DFT results

Task: estimate the r2SCAN result for CsLiMoO4 (F-43m).
Answer: atomic volume 22.3 Å³/atom

Q: What does PBE give for LaIrGe (P-6m2)?
A: The atomic volume is 22.7 Å³/atom.

Q: What does r2SCAN give for lithium metatitanate (Imm2)?
A: The atomic volume is 8.7 Å³/atom.
In experiments on Li2TiO3 (C2/c), the volume is 8.86 Å³/atom (diffraction).

Q: What does r2SCAN give for goethite (FeO(OH)) (Pnma)?
A: The atomic volume is 8.7 Å³/atom.
Experiment gives it a volume of 8.63 Å³/atom (273 K, diffraction).

Q: What does r2SCAN+rVV10 give for palladium dioxide (Pnnm)?
A: The atomic volume is 10.3 Å³/atom.

Task: estimate the r2SCAN+rVV10 result for double perovskite Ba<sub>2</sub>CaTeO<sub>6</sub>.
Answer: atomic volume 14.7 Å³/atom

Q: What does r2SCAN+rVV10 give for Tl<sub>4</sub>PbTe<sub>3</sub> (I4/mcm)?
A: The atomic volume is 32.3 Å³/atom.
Experiment gives it a volume of 31.96 Å³/atom (diffraction).

Task: estimate the r2SCAN result for NiIr<sub>3</sub>Be<sub>2</sub> (Cmcm).
Answer: atomic volume 11.4 Å³/atom